First-principles data

* Mo2CoNiPt3 [P2_1/m]: r²SCAN atomic volume 14 Å³/atom
* FeCuC [P2_1/m]: r²SCAN atomic volume 11 Å³/atom
* Ca5Bi6NiO12Cl6 [Pm]: r²SCAN atomic volume 19 Å³/atom
* MgAgGa3Sb4 [P-43m]: r2SCAN+rVV10 atomic volume 28 Å³/atom
* Mg2Sc2Te5 [C2/m]: r2SCAN+rVV10 atomic volume 28 Å³/atom
* NiB8 [Imma]: r²SCAN atomic volume 7 Å³/atom
* Ti2BC [C2/m]: r²SCAN atomic volume 11 Å³/atom
* Hf2SnO6 [Pbcn]: r2SCAN+rVV10 atomic volume 12 Å³/atom
* Co4Ni4Pd [Cmcm]: r²SCAN atomic volume 11 Å³/atom
* MgV2Se4 [I-4m2]: r2SCAN+rVV10 atomic volume 22 Å³/atom
* Cu2Be2GeO5 [P2_1/m]: r2SCAN+rVV10 atomic volume 9 Å³/atom
* MnIr2O5 [C2/c]: r2SCAN+U atomic volume 11 Å³/atom
* MnScTiO5 [Pnma]: r2SCAN+U atomic volume 12 Å³/atom
* Mg5Si [P21/m]: r²SCAN atomic volume 22 Å³/atom
* NiAs2S4 [Pbam]: r2SCAN+rVV10 atomic volume 22 Å³/atom
* Sc3Ga2 [I4/mmm]: r²SCAN atomic volume 20 Å³/atom; vs expt.: Sc3Ga2 (I4/mcm): volume 20.35 Å³/atom (diffraction)
* GaSnSbSe5 [C2/m], no spin: r2SCAN+rVV10 atomic volume 28 Å³/atom
* GeS4 [P-4]: r2SCAN+rVV10 atomic volume 23 Å³/atom
* Si3BP5 [P3m1]: r2SCAN+rVV10 atomic volume 17 Å³/atom
* Cu9Ge [P4/mmm]: r²SCAN atomic volume 12 Å³/atom
* TcNi2B2 [Pmmn]: r²SCAN atomic volume 9 Å³/atom
* BePdF6 [P21/c]: r²SCAN atomic volume 12 Å³/atom
* AgGeTe2 [C2/m]: r2SCAN+rVV10 atomic volume 29 Å³/atom
* LaRhWO6 [P2_1/m], ISPIN = 1: r²SCAN atomic volume 13 Å³/atom
* BaFeTe3 [Cmce]: r²SCAN atomic volume 36 Å³/atom
* SrCr4N4 [I4/m]: r²SCAN atomic volume 11 Å³/atom
* PtZrIrS5 [C2/m]: r2SCAN+rVV10 atomic volume 19 Å³/atom
* ordered FeGa1.5Al2.5 [Pc]: r²SCAN atomic volume 15 Å³/atom
* K2CdO(O2) [Cc]: r2SCAN+rVV10 atomic volume 18 Å³/atom
* NiAu4S3 [Pm]: r2SCAN+rVV10 atomic volume 18 Å³/atom
* Rb6Cu2Pd7S12 [P2/m]: r2SCAN+rVV10 atomic volume 24 Å³/atom
* TiNb4Te2Se6 [P63/mmc]: PBEsol atomic volume 21 Å³/atom